First-principles data

Formula, Symmetry, Case, Method, Remark, Result, expt.
Li₂TaNbO₆, "R3, #146", under an applied pressure of 6 GPa, HSE06@PBE, -, calculated minimum direct band gap 5.656 eV, -
β-NiZn, Pm-3m, -2.4% uniaxial strain along [001], PBE, -, frequency of the lowest Γ-point optical mode (negative values denote imaginary frequencies) 231.1 cm⁻¹, -
LiMg7, P-6m2, -, PBEsol, -, DOS near E_F (about ±0.2 eV) 0.389 states/eV per atom, -
NbW2GeSi5, Cm, -, rev-vdW-DF2, -, DOS near E_F (about ±0.2 eV) 0.263 states/eV per atom, -
K₂NaBiF₆, "P4/mmm, #123", -, PBEsol, -, density 3.764 g/cm^3; ⟨d_NN⟩ 2.332 Å; unit-cell edge length a 4.492 Å; length of lattice vector c 9.274 Å; average distance from the K site to its 17 nearest neighbors 3.330 Å, -
1T-platinum diselenide, "P-3m1, #164", under an applied pressure of 2 GPa, r2SCAN+rVV10, -, cell volume per atom 20 Å³ per atom, PtSe2 (P-3m1) at ambient pressure: volume = 20.18 Å³/atom (diffraction)
Sr₄MoFe₃O₁₂, "P4/mmm, #123", -, PBE, -, net magnetic moment μ 0.5 μ_B/atom, -
Sn₃Si₇, "R3m, #160", +2% [11-20] uniaxial strain, PBEsol, -, avg. transverse strain ε_T -0.537 %, -
TaBaSe₂, "P-6m2, #187", -, PBE, doubtful: it includes the strain energy of another functional's geometry, formation energy -0.6 eV atom⁻¹, -
CoNi₂B₃, "C2/m, #12", -, WC, -, DOS near E_F (about ±0.4 eV) 0.372 states/eV per atom, -
TiVHfS₆, -, 2D slab, PBEsol, -, work function φ 5.8 eV, -
TaNb₂VC₂, "Cm, #8", +3.6% [100] uniaxial strain, WC, -, DOS near E_F (about ±0.2 eV) 0.432 states/eV per atom, -
tetragonal molybdenum disilicide, -, -, PBEsol, without LO-TO splitting, highest-frequency Γ mode without LO–TO splitting 438 cm⁻¹, highest zone-centre phonon = 440 cm⁻¹ (Raman scattering)
GaAlN2, P3m1, +2.4% uniaxial strain along [1-100], HSE06@PBE, -, calculated minimum direct band gap 3.723 eV, -
Pd3Nb2Se8, Pbam, -1.2% biaxial strain in the (010) plane, MACE-MPA-0+D3(BJ) (machine-learned potential), -, strain energy 1.719 meV atom⁻¹; ⟨σ_∥⟩ (tension positive) -1.073 GPa, -
CsLaAu₄O₈, "I-4, #82", -, SCAN, doubtful: it includes the strain energy of another functional's geometry, formation energy -1.2 eV atom⁻¹, -